Computed values

When CrB-type NbB (Cmcm) (+1.6% biaxial strain in the (001) plane) is calculated with SevenNet-0 (machine-learned potential), the atomic volume is 11.7 Å^3/atom. In the lab, unstrained NbB (Cmcm) shows a volume of 11.39 Å³/atom (diffraction). We ran DFT-r2SCAN on In₆AlAs₆Bi (R3m) and found that its atomic volume is 29.0 Å^3/atom. We ran DFT-r2SCAN on NbW (Cmmm) and found that its cell length a is 3.227 Å, its b lattice parameter is 4.543 Å, its length of lattice vector c is 4.574 Å, its crystallographic density D_x is 13.71 g/cm3, its average nearest-neighbor distance is 2.786 Å and its minimum nearest-neighbour distance for W is 2.786 Å. When fluorite-type nickel disilicide (-2.25% biaxial strain in the (110) plane) is calculated with HISS, the atomic volume is 12.5 Å^3/atom. Measurements on unstrained NiSi2 (Fm-3m) find a volume of 13.17 Å³/atom (diffraction). When stannite Cu₂HgSnSe₄ (I-42m) (+1.5% uniaxial strain along [110]) is calculated with HISS, the calculated E_g^dir is 0.765 eV, the total energy per atom referenced to zero strain is 1.337 meV atom⁻¹ and the uniaxial stress σ (positive in tension) is 1.124 GPa. As measured, unstrained Cu2HgSnSe4 (tetragonal, I-42m) has a band gap of 0.17 eV. When Y₆MoO₁₂ (R-3) (+1.5% uniaxial strain along [11-20]) is calculated with DFT-r2SCAN (remark: without LO-TO splitting), the highest optical phonon frequency at Γ is 760 cm^-1. When Co₄NiPtGa₆ (I4/mmm) is calculated with DFT-PBEsol, the ΔH_f is -0.37 eV atom⁻¹. When NiAs-type aluminum arsenide (P6₃/mmc) (+2% uniaxial strain along [0001]) is calculated with GFN1-xTB (tight binding) (remark: doubtful: it relaxed to a cell whose proportions differ from the given one's by over 8%), the total energy per atom referenced to zero strain is 3.042 meV atom⁻¹ and the uniaxial stress σ (positive in tension) is 2.454 GPa. When MgLaNi₂As₂ (P-3m1) is calculated with BLYP, the N(E) within ~0.2 eV of E_F is 0.600 states/eV per atom. When CoAs₂ (cobalt diarsenide) (P2₁/c) is calculated with DFT-r2SCAN, the cell length a is 5.886 Å, the b lattice parameter is 5.848 Å, the length of lattice vector c is 5.936 Å, the crystallographic density D_x is 7.536 g/cm3, the average nearest-neighbor distance is 2.327 Å and the conventional unit cell angle β is 115.8 deg. Measurements on CoAs2 (P21/c) find a = 5.911, b = 5.868, c = 5.959 Å (powder, on the paper's own axes) and a density of 7.2 g/cm³ (monoclinic, 298 K). We ran DFT-PBEsol on Ta₅Cr (C2/m) (+2% uniaxial strain along [001]) and found that its N(E) within ~0.2 eV of E_F is 1.216 states/eV per atom, its total energy per atom referenced to zero strain is 3.723 meV atom⁻¹ and its uniaxial stress σ (positive in tension) is 3.439 GPa. We ran DFT-HSE06 on AuIrS₂ (R-3m) and found that its calculated E_g^dir is 2.586 eV. We ran EAM (force field) on WNi3 (P63/mmc) (remark: without LO-TO splitting) and found that its highest optical phonon frequency at Γ is 299 cm^-1. When ordered Cd₀.₇₅Zn₀.₂₅S₀.₅Te₀.₅ (Pmm2) is calculated with OFR2, the ΔH_f is -0.58 eV atom⁻¹. We ran rev-vdW-DF2 on SiP (silicon phosphide) (R3m) (+3% uniaxial strain along [1-100], other dimensions held) and found that its average nearest-neighbor distance is 2.292 Å, its min. Si–1NN distance is 2.291 Å and its longest Si bond length in the first coordination shell is 2.374 Å. When RbAgZnS₂ (C2/c) is calculated with MS0, the m_h* (harmonic average over directions) is 0.446 m_e.